DFT results

With HSE06@PBE, we obtain for GeSi3 in P3m1, no. 156 (-3% biaxial strain in the (0001) plane) a calculated band-gap energy of 0.78 eV.
Calculations on rock-salt LiCl with GLLB-SC yield a calculated band-gap energy of 10.63 eV. Measurements on it find a band gap of 9.4 eV (rock salt, mostly low-temperature values).
With HSE06@PBE, we obtain for clausthalite (PbSe) (+4.5% uniaxial strain along [001]) a calculated band-gap energy of 0.62 eV. Experiment gives unstrained PbSe (cubic, Fm-3m) a band gap of 0.28 eV.
With r2SCAN+SOC, we obtain for AlB2-type YB2 a calculated band-gap energy of 0.00 eV. When YB2 (P6/mmm) is measured, the band gap is 0 eV (metallic, no gap).
Calculations on RbYS2 (rubidium yttrium sulfide) in R-3m, no. 166 (-2% biaxial strain in the (0001) plane) with HSE06@PBE yield a calculated band-gap energy of 3.15 eV. In experiments on RbYS2 (R-3m), the band gap is 4.04 eV (doped, band edge in photoluminescence excitation).
With B3PW91, we obtain for half-Heusler TiPdSn in F-43m, no. 216 a calculated band-gap energy of 1.31 eV.
Calculations on InSc2N3 in I-4m2 (on the lattice of InGa2N3) with AM05 yield a calculated band-gap energy of 2.04 eV.
With PBEsol0, we obtain for ScInAlN3 in P3m1 (on the lattice of ScInGaN3) a calculated band-gap energy of 3.60 eV.
Calculations on ZrNbCN in P3m1 (on the lattice of VNbCN) with PBEsol yield a calculated band-gap energy of 0.00 eV.
Calculations on InI (indium iodide) in Cmcm, no. 63 with HSE06@PBE yield a calculated band-gap energy of 1.72 eV.
With GW (G0W0@PBE), we obtain for InAl2N3 in P-3m1 a calculated band-gap energy of 3.61 eV.
Calculations on γ-TiAl in P4/mmm, no. 123 (+2% uniaxial strain along [110], other dimensions held) with RPBE yield a calculated band-gap energy of 0.00 eV. In experiments on unstrained TiAl (phase not stated), the band gap is 0 eV (metallic, no gap).
With GLLB-SC, we obtain for BaMg2Sb2 (barium magnesium antimonide) in P-3m1, no. 164 (on the lattice of BaMg2Bi2) a calculated band-gap energy of 1.90 eV.
Calculations on cubic Mg2Si (+3% uniaxial strain along [111]) with LDA (remark: doubtful: so small a gap may close between the k-points) yield a calculated band-gap energy of 0.02 eV. Measurements on unstrained Mg2Si (antifluorite, Fm-3m) find a band gap of 0.77 eV (0 K, indirect).
Calculations on rutile RhO2 (on the lattice of IrO2) with vdW-DF-C09 yield a calculated band-gap energy of 0.00 eV.
With PBEsol, we obtain for BaPb3Se4 (barium lead selenide) in Pm-3m, no. 221 a calculated band-gap energy of 0.45 eV.
With LDA, we obtain for the Ba-Pd compound BaPd in Cmcm, no. 63 a calculated band-gap energy of 0.00 eV.
With PBE, we obtain for the Hf-Pd compound Hf2Pd in I4/mmm, no. 139 a calculated band-gap energy of 0.00 eV.
With HSE06, we obtain for Cs3NaI4 in Pm-3m a calculated band-gap energy of 4.19 eV.
Calculations on SnSi2 (tin silicide) in P3m1, no. 156 with PBE0 yield a calculated band-gap energy of 1.38 eV.
With HSE06@PBE, we obtain for zinc-blende ZnS a calculated band-gap energy of 3.39 eV. When ZnS (F-43m) is measured, the band gap is 3.8 eV (sphalerite, p-type).
Calculations on NbFeSb (niobium iron antimonide) in F-43m, no. 216 (at 3 GPa) with HSE06 yield a calculated band-gap energy of 1.22 eV. As measured, NbFeSb (F-43m) at ambient pressure has a band gap of 0.51 eV (at an unstated temperature, from high-temperature transport measurements).
With r2SCAN, we obtain for purple plague (AuAl2) in Fm-3m, no. 225 (at 2.5 GPa) a calculated band-gap energy of 0.00 eV. Measurements on AuAl2 (Fm-3m) at ambient pressure find a band gap of 0 eV (a metal, no gap).
Calculations on rock-salt CaTe in Fm-3m, no. 225 with PBEsol yield a calculated band-gap energy of 1.35 eV. As measured, it has an optical gap of 4.1 eV.